Simulation summary

[r2SCAN meta-GGA] Mn2Rh3Pt3 (#47): V/N = 14 A^3/atom
[r2SCAN meta-GGA] TaAlB4 (P6/mmm): plasma frequency = 4.91 eV, vF,rms = 8.51 ×10⁵ m/s, ρλ = 18.0 ×10⁻¹⁶ Ω m², minimum plasma energy ħω_p = 4.29 eV, maximum plasma frequency = 5.20 eV, figure of merit ρλ along the optimal transport axis = 16.3 ×10⁻¹⁶ Ω m²
[r2SCAN meta-GGA] Zr3NbRu4 (#47): reflectance at a wavelength of 450 nm = 53 %, reflectance at a wavelength of 550 nm = 53 %, reflectance at a wavelength of 633 nm = 54 %, reflectance at a wavelength of 650 nm = 54 %
[r2SCAN+rVV10] RbUOSe2 (P21/m): electric field gradient Vzz at Rb = 3.01 ×10²¹ V/m², quadrupole asymmetry parameter for rubidium = 0.18, Rb NQCC (absolute value) = 9.73 MHz, highest pure quadrupole resonance frequency of rubidium = 4.89 MHz, electric field gradient Vzz at O = -1.08 ×10²¹ V/m², quadrupole asymmetry parameter for oxygen = 0.12
[r2SCAN+rVV10] Cs3BAs2 (#15): E_form = -0.6 eV atom⁻¹
[r2SCAN meta-GGA] CaNiZn (#194): Ni NQCC (absolute value) = 4.59 MHz, highest pure quadrupole resonance frequency of nickel = 2.30 MHz, electric field gradient Vzz at Zn = 6.77 ×10²¹ V/m², quadrupole asymmetry parameter for zinc = 0.00, Zn NQCC (absolute value) = 20.0 MHz, highest pure quadrupole resonance frequency of zinc = 5.99 MHz
[r2SCAN meta-GGA] KLi3Np2S6 (#12): net spin moment = 0.0 μ_B/atom
[r2SCAN+U] Li2CrCl4 (C2/m): NN Cr–Cl separation = 2.40 Å, NN Li–Cl separation = 2.53 Å
[r2SCAN meta-GGA] SrPdTeO6 (#149): average Bader charge of Sr = 1.72 e, average Bader charge of Pd = 1.52 e, average Bader charge of Te = 3.38 e, average Bader charge of O = -1.10 e
[r2SCAN+rVV10 shifted to the HSE06 gap] Fr2GdAgCl6 (#225): static index of refraction (electronic only) = 1.72, electronic part of the relative permittivity (εel) = 2.96, real refractive index (589 nm) = 1.74, reciprocal dispersive power = 53, lowest photon energy with direct absorption coefficient α_dir ≥ 1 μm⁻¹ = 5.61 eV, calculated absorption threshold measured from the band-gap energy = 0.47 eV
[r2SCAN meta-GGA] Sr2Ag3Zn4Al (#115): reflectance at a wavelength of 450 nm = 67 %, reflectance at a wavelength of 550 nm = 77 %, reflectance at a wavelength of 633 nm = 77 %, reflectance at a wavelength of 650 nm = 76 %
[r2SCAN meta-GGA] Ba2AgAu6Ga (#166): average Bader volume per Ba atom = 29.2 Å³, average Bader volume per Ag atom = 20.6 Å³, average Bader volume per Au atom = 26.9 Å³, average Bader volume per Ga atom = 12.9 Å³
[r2SCAN meta-GGA] Cu2CoGeSe4 (I-4): largest on-site spin moment (sphere-integrated) = 2.24 μ_B
[HSE06 hybrid DFT] Ni3VTe2S2 (#35): largest absolute integrated magnetization in any Ni atomic sphere = 0.94 μ_B
[r2SCAN+rVV10 shifted to the HSE06 gap] CsDyTe4 (#125) (remark: 4f levels left out): calculated absorption threshold measured from the band-gap energy = 1.25 eV, lowest photon energy with direct absorption coefficient α_dir ≥ 10 μm⁻¹ = 2.02 eV, α_direct at λ = 589 nm = 11 per μm, photovoltaic efficiency limit of a 0.5 μm film from direct optical transitions = 5.7 %
[r2SCAN meta-GGA] TiFeNi6 (#123): average Bader charge of Ti = 1.45 e, average Bader charge of Fe = 0.57 e, average Bader charge of Ni = -0.34 e
[r2SCAN shifted to the HSE06 gap] Sr3Mn2Cu2As4 (#164): static index of refraction (electronic only) = 3.19, electronic part of the relative permittivity (εel) = 10.2, real refractive index (589 nm) = 3.97, zero-frequency electronic birefringence Δn(0) = 0.247, birefringence at a wavelength of 589 nm = 0.156, lowest photon energy with direct absorption coefficient α_dir ≥ 1 μm⁻¹ = 1.30 eV
[r2SCAN meta-GGA] Co2Si3P (#115): shear modulus of elasticity = 65.7 GPa, E-modulus = 175 GPa, Poisson's ratio (μ) = 0.34, crystal density = 5.21 g/cm^3, bulk modulus under hydrostatic loading = 178 GPa, universal elastic anisotropy index = 0.67
[r2SCAN+rVV10] AuBi2 (#205): elastic constant C11 = 109 GPa, elastic constant C12 = 57.6 GPa, elastic constant C44 = 16.4 GPa
[r2SCAN+U] bismuth iron chromium oxide (#146): electron density-of-states effective mass = 9.4 m_0, NC (300 K) = 7.2e+20 cm⁻³, splitting between the lowest CB and the next like-spin CB = 0.00 eV, energy of the opposite-spin conduction band minimum above the CBM = 0.89 eV, effective mass of holes = 2.1 m_0, m*_DOS,h = 2.5 m_0
[r2SCAN+U] CsUMoO6 (Imma): magnetization = 0.075 T
[r2SCAN meta-GGA] Sn2AsS (#166): real dielectric function ε1(633 nm) = 20, absorptive part ε2 of the complex permittivity for 633 nm light = 56
[r2SCAN+U] CuNi2SbO6 (#1): electric field gradient Vzz at Cu = -21.9 ×10²¹ V/m², quadrupole asymmetry parameter for copper = 0.08, Cu NQCC (absolute value) = 116 MHz, highest pure quadrupole resonance frequency of copper = 58.3 MHz, electric field gradient Vzz at Sb = -3.19 ×10²¹ V/m², quadrupole asymmetry parameter for antimony = 0.77
[r2SCAN + SOC] Hg3In4Cl4 (#38): r²SCAN energy gap with spin-orbit interaction = 0.76 eV
[r2SCAN meta-GGA] NbMnAl (#74): electronic DOS at the Fermi energy = 0.34 per eV per atom
[r2SCAN+rVV10] MgSnGe2Cl8 (#2): energy above the hull (EAH) = 65 meV atom⁻¹, energy of cohesion = 3.27 eV atom⁻¹, crystal density = 3.00 g/cm^3, E_form (SOC) = -1.275 eV atom⁻¹
[r2SCAN+rVV10] alpha-ZrNCl (Pmmn): calculated min. direct gap = 2.23 eV [experiment: ZrNCl (R-3m): smallest direct gap 3.4 eV (at an unstated temperature, by optical absorption)]
[r2SCAN meta-GGA] Sc6IrSn2 (#189): average Bader charge of Sc = 1.39 e, average Bader charge of Ir = -3.72 e, average Bader charge of Sn = -2.32 e
[r2SCAN+U] CsCuCrF6 (Imma): calculated electronic band gap = 2.2 eV
[r2SCAN + SOC] Sc2PoS2 (#71): spin-orbit-induced spin splitting in the valence band = 0.00 meV, VB spin-splitting coefficient α = 0.00 eV Å, SOC-induced conduction-band spin splitting = 0.00 meV, conduction-band spin-splitting constant α = 0.00 eV Å
[r2SCAN+U] CuHg2NiF8 (#2): energy above the hull (EAH) = 53 meV atom⁻¹, crystal density = 7.12 g/cm^3, E_form (SOC) = -1.797 eV atom⁻¹
[r2SCAN+rVV10 shifted to the HSE06 gap] Y3SeBr7 (#156): refractive index at 589 nm (E ⊥ c) = 2.04, refractive index along the c axis at 589 nm = 1.97